Calculated properties

Zn3BeSe4 [P-43m] | HSE06 | computed bandgap: 3.05 eV
KSbS2 [R-3m, no. 166] | HSE06 | computed bandgap: 1.55 eV; vs observed: KSbS2 (C2/c): band gap = 1.67 eV (polycrystal, 300 K, database entry flagged as not calculated)
Tl3AlF6 [Fm-3m] | r2SCAN | computed bandgap: 3.97 eV